First-principles data

Os2HfSn [Fm-3m] by r²SCAN+rVV10 => theoretical smallest direct gap 0.64 eV
PdSb₂O₆ [No. 162] by HSE06 => theoretical smallest direct gap 3.18 eV
CrSi2O5 [C2/m] by r²SCAN+U+rVV10 => theoretical smallest direct gap 2.73 eV
MgBeSiC₂ [No. 156] by HSE06 => theoretical smallest direct gap 4.05 eV
CaMgCu₂As₂ [No. 164] by HSE06 => theoretical smallest direct gap 0.87 eV
FeBeSi [No. 129] by HSE06 => theoretical smallest direct gap 1.21 eV
NaCaGd₂Y₃O₅Br₂Cl₄ [No. 8] by HSE06 => theoretical smallest direct gap 1.70 eV
CaAs₂O₆ [No. 162] by HSE06 => theoretical smallest direct gap 6.01 eV
MgZn2BeTe4 [I-4] by HSE06 => theoretical smallest direct gap 2.78 eV
AgZn₂InTe₄ [No. 82] by HSE06 => theoretical smallest direct gap 1.34 eV
Be₂TeSe [No. 129] by r²SCAN+rVV10 => theoretical smallest direct gap 1.98 eV
ClF5 [I4] by HSE06 => theoretical smallest direct gap 5.53 eV
Al₂V₃S₆ [No. 163] by HSE06 => theoretical smallest direct gap 2.56 eV
Al4TiO8 [R-3m] by HSE06 => theoretical smallest direct gap 3.11 eV, density 3.78 g/cm^3, energy above the convex hull of competing phases 262 meV atom⁻¹
SnTeO₄ [No. 140] by r²SCAN+rVV10 => theoretical smallest direct gap 2.36 eV
Cs2AgW(SH)S4 [Pmm2] by HSE06 => theoretical smallest direct gap 1.51 eV, density 3.44 g/cm^3, energy above the convex hull of competing phases 112 meV atom⁻¹
Gd₂Zn₂O₅ [No. 33] by r²SCAN => theoretical smallest direct gap 2.79 eV
CaCdAlAsS₂ [No. 160] by r²SCAN+rVV10 => theoretical smallest direct gap 1.74 eV
Ga2SbAs [I-42d] by HSE06 => theoretical smallest direct gap 1.07 eV [measured: GaAs0.5Sb0.5 (alloy, F-43m): band gap 0.81 eV]
BeB₂C₄ [No. 8] by HSE06 => theoretical smallest direct gap 1.12 eV
CoMn2O5 [Cc] by r²SCAN+U => theoretical smallest direct gap 0.76 eV
SrBiCrTcO6 [R3] by r²SCAN => theoretical smallest direct gap 1.61 eV
CaTi(BO₃)₂ [No. 148] by HSE06 => theoretical smallest direct gap 4.91 eV
CuBS₂ [No. 26] by HSE06 => theoretical smallest direct gap 2.46 eV [measured: CuBS2 (I-42d): band gap 3.61 eV (powder, UV-Vis diffuse reflectance)]
BeMoN2 [P63mc] by HSE06 => theoretical smallest direct gap 1.91 eV
Al₂SiO₅ [No. 58] by HSE06 => theoretical smallest direct gap 6.83 eV [measured: band gap 9.2 eV (andalusite, 300 K, normal-incidence specular reflectance)]
Ca₄HfSi₄O₁₄·5H₂O [No. 1] by HSE06 => theoretical smallest direct gap 6.18 eV
LiBiO₂(OH)₂ [No. 14] by HSE06 => theoretical smallest direct gap 2.31 eV, theoretical Eg^SOC 2.28 eV
LaCo₂AlO₅ [No. 9] by r²SCAN+U => theoretical smallest direct gap 2.91 eV
MnRuO₄ [No. 109] by HSE06 => theoretical smallest direct gap 1.40 eV
silver aluminium oxide (AgAlO₂) [No. 157] by r²SCAN => theoretical smallest direct gap 1.31 eV
SrTi₃O₄ [No. 40] by r²SCAN+U => theoretical smallest direct gap 0.37 eV